How well do first-principles methods describe elpasolite Cs2NaInF6?

Volume. Calculations give 17.35 Å³/atom with B1WC, 17.45 Å³/atom with PBEsol, 18.34 Å³/atom with TPSS, 18.62 Å³/atom with PET-OMat-S (machine-learned potential), 17.33 Å³/atom with r2SCAN0, 18.62 Å³/atom with SevenNet-l3i5 (machine-learned potential), 17.11 Å³/atom with r2SCAN+rVV10, 17.54 Å³/atom with r2SCAN, 18.08 Å³/atom with HSE06, 18.03 Å³/atom with PBE0, 18.64 Å³/atom with PBE, 18.99 Å³/atom with revPBE0, 16.21 Å³/atom with LDA and 18.43 Å³/atom with PW91. In the lab it is 17.65 Å³/atom (diffraction).

Density. Calculations give 4.6 g/cm³ with PBE, 4.9 g/cm³ with r2SCAN, 4.96 g/cm³ with r2SCAN0, 4.76 g/cm³ with HSE06, 5.02 g/cm³ with r2SCAN+rVV10, 4.77 g/cm³ with PBE0 and 4.925 g/cm³ with PBEsol. Experiment gives 4.87 g/cm³ (K2NaCrF6 type, X-ray density).

Lattice constant a. Calculations give 8.977 Å with HSE06, 8.871 Å with PBEsol and 9.067 Å with PBE. Measurements give 8.905 Å (K2NaCrF6 type, Guinier powder X-ray diffraction).